First-principles data

| formula | symmetry | system | theory | remark | calculated band gap Eg [eV] | experimental value |
|---|---|---|---|---|---|---|
| LaCoAs | I4_1md | - | HSE06 hybrid DFT | doubtful: a missing or small moment may come from starting with too little spin, or none | 0.00 | - |
| ordered Cd0.6Hg0.4Se0.6Te0.4 | R3m | pressurized to 4 GPa | HSE06 hybrid DFT | - | 0.00 | - |
| B2 RuAl | Pm-3m | +1.6% biaxial strain in the (110) plane | LAK | - | 0.00 | unstrained RuAl (Pm-3m): band gap 0 eV (metallic, no gap) |
| SiS2 | P6_3/mmc | - | HSE06+D3(BJ) | - | 0.46 | - |
| Cu5Zn4Tl | P4/mmm | - | HSE06 hybrid DFT | - | 0.00 | - |
| C6H14P4O4Te2 | P-1 | - | DD-r2SCANH | - | 1.58 | - |
| In2WO6 | I-42m | - | HSE06 hybrid DFT | - | 3.58 | - |
| In2MoO6 | I-42m | - | mTASK | - | 3.38 | - |
| KNa2VO4 | I-42m | - | r2SCAN meta-GGA | - | 4.27 | - |
| Rb2TeO2F4 | I4/m | -1.5% uniaxial strain along [100] | GW (G0W0@r2SCAN) | - | 7.48 | - |
| Cu6In2BiSb | P-6m2 | - | DFT (PBEsol) | - | 0.00 | - |
| C7H5IO2 | P2_1 | pressurized to 1.5 GPa | r2SCAN+D3(BJ) | - | 2.20 | - |